compound  symmetry  theory  shear modulus μ [GPa]  Young's modulus E [GPa]  lab value
Y2Al  Pnma  DFT-r2SCAN  31  79  -
Fe5Al6  Immm  DFT-r2SCAN  79  198  -
TaSi₂  I4/mmm, No. 139  DFT-r2SCAN  154  365  TaSi2 (P6422): shear modulus 151 GPa (295 K, resonant ultrasound spectroscopy), Young's modulus 359 GPa (295 K, resonant ultrasound spectroscopy)
AgPN2  I-42d  r2SCAN+rVV10  88  231  -
BeZnSi₂P₄  I4̄2m, No. 121  DFT-r2SCAN  68  166  -
V₅Ge₃  I4/mcm, No. 140  DFT-r2SCAN  113  268  -
ZrNb₂C₃  Immm, No. 71  DFT-r2SCAN  202  489  -
MgTi₃Ni₄  R3̄m, No. 166  DFT-r2SCAN  58  153  -
Zr₂Zn  I4/mmm, No. 139  DFT-r2SCAN  44  115  -
corundum-type Mg₄Ta₂O₉  -  r2SCAN+rVV10  87  223  -
V2Ru3Si  P-3m1  DFT-r2SCAN  132  340  -
BiInTe  Pnma, No. 62  r2SCAN+rVV10  15  37  -
K₄SnSe₄  Pnma, No. 62  r2SCAN+rVV10  9  23  -
spinel Dy₂MgS₄  -  DFT-r2SCAN  27  71  -
SnSbSe₃  R3m, No. 160  r2SCAN+rVV10  12  33  -
MgAl2GeN4  Pmn21  r2SCAN+rVV10  110  277  -